According to DFT (PBEsol), a two-dimensional crystal of SbInSe₂Te (remark: doubtful: it includes the strain energy of another functional's geometry) has an enthalpy of formation of -0.25 eV atom⁻¹.

According to DFT-LDA, La₂MnTiO₆ (Fm3̄m, no. 225) has a cell volume per atom of 11.0 Å³/atom.

At the HSEsol level, scandium trichloride (R3̄, no. 148) shows a calculated bandgap energy of 5.00 eV.

In the lab, unstrained TiO2 (rutile, P42/mnm) shows a smallest direct gap of 3.2 eV. At the GW (G0W0@PBE) level, rutile (titanium(IV) oxide) ((001) in-plane biaxial strain of +1%, no out-of-plane cell relaxation) shows a calculated direct gap E_g,dir of 3.234 eV.

According to DFT (PBE), ordered Sc₀.₈Al₀.₂N (C2/m, no. 12) has a θ_D^el of 879.4 K.

Experiment gives WN (P-6m2) a volume of 10.23 Å³/atom (diffraction). At the DFT (PBE) level, δ-WN (P-6m2) shows a cell volume per atom of 10.4 Å³/atom.

At the LAK level, Mo₂As₂O (R3̄m, no. 166) (uniaxial strain ∥ [0001]: +3%) shows a cell volume per atom of 21.3 Å³/atom.

Experiment gives MnSe (Fm-3m) a = 5.45 Å (α, cF8) and a density of 5.35 g/cm³ (cubic). According to DFT (PBEsol), MnSe (Fm-3m) (remark: not the ground state) has a lattice parameter a of 5.234 Å, a D_calc of 6.202 g/cm³ and an avg. NN distance r_NN of 2.617 Å.